{"formula": "LiNbO3-type ZnGeO3", "sg": "R3c", "xc": "r2SCAN+D3(BJ)", "theoretical Eg^dir [eV]": 2.225}
{"formula": "HfSSe", "sg": "P3m1", "xc": "LDA", "theoretical Eg^dir [eV]": 1.400}
{"formula": "ZrGe2SiO8", "sg": "C2", "case": "(001) in-plane biaxial strain of -1.5%", "xc": "SevenNet-l3i5 (machine-learned potential)", "energy difference ΔE with respect to the unstrained lattice [meV/atom]": 0.711, "mean in-plane stress (negative in compression) [GPa]": -0.409}
{"formula": "TaNbW5Mo", "sg": "R3m", "case": "(0001) biaxial strain, ε∥ = +1.6%, ε⊥ = 0", "xc": "PBEsol", "remark": "doubtful", "electronic density of states near the Fermi level (within about 0.2 eV) [states/eV per atom]": 0.395}
{"formula": "Co2FeAl", "sg": "Fm-3m", "xc": "PBE", "remark": "doubtful", "electronic density of states near the Fermi level (within about 0.2 eV) [states/eV per atom]": 0.254, "near-EF spin polarization [%]": 68.72}
{"formula": "Cs2CuF6", "sg": "Fm-3m", "case": "-3% uniaxial strain along [111], other dimensions held", "xc": "PBE", "net magnetization [μ_B/atom]": 0.11}
{"formula": "Hg6S5Se", "sg": "P3m1", "xc": "PBEsol", "compression modulus [GPa]": 58}
{"formula": "ZrHfN2", "sg": "P4/mmm", "xc": "PW91", "remark": "doubtful: it includes the strain energy of another functional's geometry", "formation energy per atom [eV per atom]": -1.76}
{"formula": "La3TiAl2O9", "sg": "Cmmm", "case": "(001) in-plane biaxial strain of -0.8%", "xc": "WC", "electronic density of states near the Fermi level (within about 0.4 eV) [states/eV per atom]": 0.242, "near-EF spin polarization [%]": 38.62, "largest atomic spin magnetic moment [μ_B]": 0.625}
{"formula": "Ti2GaAl", "sg": "Pmm2", "case": "+1.5% uniaxial strain along [100]", "xc": "LDA", "maximum first-shell bond length around titanium [Å]": 2.805, "average transverse strain [%]": -0.415}
{"formula": "211 MAX phase Zr2AlC", "xc": "r2SCAN", "average volume per atom [Å³/atom]": 17.4}
{"formula": "MnBiGaTe4", "case": "sheet", "xc": "PBE", "average nearest-neighbour interatomic distance [Å]": 2.869, "vertical height h between the lowest and highest atoms [Å]": 10.73, "length of lattice vector a [Å]": 4.165, "average distance from the Ga site to its 6 nearest neighbors [Å]": 3.003}
{"formula": "AuIn2Sn2", "sg": "C2/c", "case": "+2.4% axial strain in the [001] direction", "xc": "PBE", "length of lattice vector a [Å]": 6.679, "b lattice parameter [Å]": 11.75, "c-axis lattice parameter [Å]": 6.691, "calculated density [g cm⁻³]": 8.414, "average nearest-neighbour interatomic distance [Å]": 2.902, "shortest Sn–neighbor distance in the first coordination shell [Å]": 2.877}
{"formula": "HfNbN2", "sg": "Ama2", "xc": "r2SCAN", "formation energy per atom [eV per atom]": -1.56}
{"formula": "Sc2GaAlO6", "sg": "R3", "xc": "LDA", "remark": "doubtful: it includes the strain energy of another functional's geometry", "formation energy per atom [eV per atom]": -3.30}
{"formula": "TaNbO5", "sg": "Pmn2_1", "xc": "HSE06@PBE", "theoretical band gap [eV]": 4.07}
{"formula": "AlI3", "case": "sheet", "xc": "r2SCAN", "ionization potential [eV]": 6.47}
{"formula": "Ca3MnAl2Si3", "sg": "P63/mmc", "xc": "PBE", "net magnetization [μ_B/atom]": 0.00}
{"formula": "CdZnSn2O6", "sg": "R3", "case": "fixed CdZnGe2O6 cell", "xc": "PBEsol", "me* [m₀]": 0.24}
{"formula": "LuTaPtZn", "sg": "P4mm", "xc": "PBEsol", "electronic density of states near the Fermi level (within about 0.2 eV) [states/eV per atom]": 0.680, "average Fermi velocity [10⁵ m/s]": 3.776}
{"formula": "HfTi3Si4", "sg": "Pmmm", "xc": "PBEsol", "calculated density [g cm⁻³]": 6.060, "average nearest-neighbour interatomic distance [Å]": 2.621, "length of lattice vector a [Å]": 3.662, "b lattice parameter [Å]": 4.273, "c-axis lattice parameter [Å]": 7.609, "average distance from the Hf site to its 12 nearest neighbors [Å]": 2.797}
{"formula": "Cd4SSeTe2", "sg": "P-42m", "xc": "PET-OMat-S+D3(BJ) (machine-learned potential)", "compression modulus [GPa]": 47}
{"formula": "CdZn2S3", "sg": "Imm2", "case": "(100) in-plane biaxial strain of +1%", "xc": "PBE", "length of lattice vector a [Å]": 3.912, "b lattice parameter [Å]": 12.00, "c-axis lattice parameter [Å]": 5.685, "calculated density [g cm⁻³]": 4.222, "average nearest-neighbour interatomic distance [Å]": 2.403, "shortest S–neighbor distance in the first coordination shell [Å]": 2.370}
{"formula": "TiNi3GeSi3", "sg": "Pm", "case": "(001) in-plane biaxial strain of +4.5%", "xc": "PET-OMat-S (machine-learned potential)", "remark": "doubtful: it relaxed to a cell whose proportions differ from the given one's by over 8%", "average volume per atom [Å³/atom]": 13.8}
{"formula": "anhydrite (calcium sulphate)", "case": "uniaxial [100] strain of +1.6%, laterally clamped", "xc": "r2SCAN", "theoretical band gap [eV]": 6.85}
{"formula": "Ni2AuAg", "sg": "P2/m", "xc": "MACE-MPA-0 (machine-learned potential)", "average volume per atom [Å³/atom]": 14.6}
{"formula": "Pt2Al", "sg": "P-3m1", "case": "fixed Ni2Al cell", "xc": "vdW-DF", "remark": "doubtful: a control may not isolate what it is meant to, or may not be quite as described", "electronic density of states near the Fermi level (within about 0.2 eV) [states/eV per atom]": 0.304}
{"formula": "BiNbO4 (bismuth niobate)", "sg": "Cmmm", "xc": "SevenNet-l3i5 (machine-learned potential)", "polycrystalline shear modulus in the Voigt-Reuss-Hill approximation [GPa]": 53.27, "polycrystalline Young's modulus (Hill) [GPa]": 142.0}
{"formula": "RhPtAl2", "sg": "P4/mmm", "case": "(001) in-plane biaxial strain of -2.25%", "xc": "PET-MAD-S 1.6 (machine-learned potential)", "minimum optical phonon frequency ω_min at the Γ point (imaginary modes negative) [cm⁻¹]": 89.50}
{"formula": "L12 ScPd3", "xc": "PBEsol", "calculated density [g cm⁻³]": 9.864, "average nearest-neighbour interatomic distance [Å]": 2.788, "length of lattice vector a [Å]": 3.943, "average distance from the Pd site to its 12 nearest neighbors [Å]": 2.788, "expt.": "a = 3.969 Å (diffraction)"}
{"formula": "Ba3HfTi2O9", "sg": "Amm2", "xc": "PBE", "remark": "doubtful: it includes the strain energy of another functional's geometry", "formation energy per atom [eV per atom]": -3.20}
{"formula": "SnGe4SiN8", "sg": "C2/m", "case": "(010) in-plane biaxial strain of +2.4%", "xc": "PBE", "me* [m₀]": 0.15}